Computed values

Compound & Space group & Case & Method & Remark & Result & expt. \\
\hline
4H-lead iodide & P6₃mc, no. 186 & 2D sheet, 3 layers & PBEsol+D3(BJ) & - & electron effective mass m* 0.25 m₀ & - \\
BiSbSeTe₂ & P2/m, no. 10 & - & DFT-r2SCAN & doubtful: it includes the strain energy of another functional's geometry & E_f -0.3 eV per atom & - \\
(112̄0) PbSnTe₂ surface & R3̄m, no. 166 & 9.0 Å film & PET-OMat-S (machine-learned potential) & - & surface energy γ 0.2 J/m2 & - \\
GeCrTe3 & - & Al substituting for Cr in a sheet, 16.7% Al & DFT-PBE & - & total magnetic moment per cell 15 Bohr magnetons; maximum local spin moment 3.291 Bohr magnetons & - \\
Au₃AgIn & P3m1, no. 156 & cadmium-for-indium substitution, 1 in 6 & DFT-PBE & - & electronic density of states near the Fermi level (within about 0.4 eV) 0.373 states/eV per atom & - \\
(110) fluorite-type lanthanum dihydride surface & - & 4.0 Å film & DFT-PBE & - & electronic density of states near the Fermi level (within about 0.2 eV) 0.437 states/eV per atom & - \\
Li₂O (lithium oxide) & R3̄m, no. 166 & under +1.6% of biaxial strain in the (111) plane & r2SCAN+D3(BJ) & - & computed largest energy gap near the Fermi level 5.652 eV; computed energy gap between occupied and unoccupied states 5.652 eV & unstrained Li2O (Fm-3m): band gap = 8.0 eV \\
TiC (titanium carbide) & - & slab cut parallel to the (001) plane, about 11 Å thick, with V for the outermost Ti & DFT-PBEsol & - & electronic density of states near the Fermi level (within about 0.2 eV) 0.300 states/eV per atom & - \\